formula & symmetry & system & measured & theory & remark & result \\
\hline
MgIn2S4 & Fd-3m & - & density = 4.132 g/cm³ (spinel, X-ray density) & DFT-r2SCAN & - & ρ$_{calc}$ 4.04 g cm⁻³; decomposition energy (negative if stable) -10 meV atom⁻¹; cohesive energy per atom 3.65 eV per atom \\
Ni$_9$O$_{10}$Zn & P$\bar{1}$ & - & - & r2SCAN+U & - & heat of formation -1.27 eV per atom \\
Ag$_2$GeHgSe$_2$Te$_2$ & C2 & - & - & G0W0@r2SCAN (with r2SCAN's spin-orbit coupling added) & - & theoretical min. direct gap (G0W0, incl. SOC) 0.37 eV; lowest direct bandgap relative to the fundamental bandgap (one-shot GW with spin-orbit interaction) 0.00 eV \\
LaMg5Ga2 & Immm & (130) surface & - & r2SCAN+rVV10 & - & surface energy per unit area 1.03 J/m² \\
Mg2Si & Fm-3m & interstitial Na & - & the study of a defect (r2SCAN, against HSE06's band edges) & - & mid-gap defect formation energy in the most favourable chemical-potential limit 0.47 eV; midgap interstitial formation energy E$_{form}$ relative to the elemental phase 0.47 eV \\
Ga$_2$KNaO$_4$ & I$\bar{4}$ & - & - & DFT-r2SCAN & - & ρ$_{calc}$ 3.94 g cm⁻³; decomposition energy (negative if stable) 31 meV atom⁻¹; cohesive energy per atom 4.39 eV per atom \\
TaGeSi & P3212 & - & - & DFT-r2SCAN & - & ρ$_{calc}$ 10.25 g cm⁻³; decomposition energy (negative if stable) 84 meV atom⁻¹; cohesive energy per atom 5.80 eV per atom; electronic DOS g(E$_F$) 0.40 per eV per atom \\
ordered As$_2$Se$_{1.5}$S$_{1.5}$ & Pmc2$_1$ & - & - & DFT-HSE06 & - & theoretical direct band gap 1.39 eV \\
NSiZr$_2$ & P6$_3$/mmc & - & - & DFT-HSE06 & - & theoretical E$_g$ 0.00 eV \\
Sm$_2$O$_3$ (samarium oxide) & C2/m & - & - & DFT-r2SCAN & 4f moments left out & total magnetic moment per atom 0.00 μ_B/atom \\
CuF$_5$Rb$_2$ & Pnma & - & - & DFT-r2SCAN & - & largest site-resolved magnetic moment 1.14 Bohr magnetons; spontaneous magnetization 0.00 T; energy change from FM to the most stable non-FM ordering -91 meV per magnetic atom \\
Ni3AuSi6 & R-3m & - & - & DFT-r2SCAN & - & G-modulus 68 GPa; Young's modulus E 179 GPa \\
O$_3$PaTl & Pm$\bar{3}$m & - & - & r2SCAN, without spin-orbit coupling, over all directions & - & CBM effective mass 2.60 mₑ \\
ordered In$_{0.5}$Al$_{0.5}$N & Pna2$_1$ & point defect $\mathrm{P_{i}}$ & - & r2SCAN, against HSE06's band edges & - & donor ionisation energy (E$_C$ − E$_D$) 0.59 eV; depth of the deepest CTL from the closest band edge 1.01 eV \\
PdSe$_3$Si & C2/m & point defect $\mathrm{Au_{i}}$ & - & the study of a defect (r2SCAN+rVV10, against HSE06's band edges) & - & mid-gap defect formation energy in the most favourable chemical-potential limit 0.91 eV; midgap interstitial formation energy E$_{form}$ relative to the elemental phase 0.91 eV \\
Chevrel Mo$_3$Se$_4$ & - & (10$\bar{1}$1) face & - & the study of adsorption in HSE06+D4 (starting from r2SCAN+rVV10's structures) & - & OH adsorption energy (HSE06+D4) 0.11 eV; E$_{ads}$(O) from HSE06+D4 0.70 eV; HSE06-D4 adsorption energy of O relative to that of OH 0.59 eV \\
ZrHg & P4/mmm & - & - & DFT-r2SCAN & - & ρ$_{calc}$ 11.35 g cm⁻³; electronic DOS g(E$_F$) 0.548 per eV per atom \\
K2PbO3 & Cmc21 & - & K2PbO3 (P63/mcm): volume = 15.87 Å³/atom (diffraction) & DFT-r2SCAN & - & volume 18.5 A^3/atom \\
O$_2$Rb$_2$SSn & Cmcm & - & - & r2SCAN+rVV10 & - & volume 22.0 A^3/atom \\
β-tellurium trioxide & - & - & - & r2SCAN for the defects, against the other code's G0W0 band edges & - & p-type Fermi-level pinning energy relative to the G₀W₀ valence band maximum 1.33 eV; n-type Fermi-level limit below the G₀W₀ conduction band edge -1.92 eV \\
BaCuSi & P6$_3$/mmc & - & - & DFT-r2SCAN & - & ρ$_{calc}$ 5.04 g cm⁻³; decomposition energy (negative if stable) 70 meV atom⁻¹; cohesive energy per atom 3.84 eV per atom; electronic DOS g(E$_F$) 0.66 per eV per atom \\
Nb$_3$Te$_2$ & I4/mmm & - & - & DFT-r2SCAN & - & heat of formation -0.41 eV per atom \\
Sc4N3 & C2/m & (101) surface & - & the study of adsorption in HSE06 (starting from r2SCAN's structures) & - & HSE06 adsorption energy of H -0.64 eV \\
FeI$_2$ (iron(II) iodide) & P$\bar{3}$m1 & - & - & r2SCAN+rVV10 & - & theoretical E$_g$ 0.46 eV \\
In2AsP & P-4m2 & (112) surface & - & DFT-r2SCAN & - & ionization potential 5.23 eV \\
rhombohedral Bi & R-3m & - & volume = 35.38 Å³/atom (diffraction) & r2SCAN+rVV10 & - & volume 35.5 A^3/atom \\
La2HgO4 & C2/m & - & - & DFT-HSE06 & - & theoretical direct band gap 3.99 eV; theoretical band gap including spin-orbit coupling 3.80 eV \\
K$_2$Sb$_2$Se$_6$Sn & P$\bar{3}$ & - & - & r2SCAN+rVV10 & - & volume 30.3 A^3/atom \\
Ca$_2$Ge$_3$O$_8$ & R$\bar{3}$m & - & - & DFT-HSE06 & - & volume 11.7 A^3/atom \\
La$_2$SbTe$_3$ & P$\bar{4}$m2 & - & - & r2SCAN+rVV10 & - & ρ$_{calc}$ 6.89 g cm⁻³; decomposition energy (negative if stable) -4 meV atom⁻¹; cohesive energy per atom 4.70 eV per atom; electronic DOS g(E$_F$) 0.14 per eV per atom \\
Pd$_4$SbSn & Pnma & - & - & DFT-r2SCAN & - & total magnetic moment per atom 0.00 μ_B/atom \\
Ga$_8$P$_8$SSe$_{31}$ & P1 & - & - & DFT-HSE06 & - & theoretical band gap including spin-orbit coupling 2.19 eV \\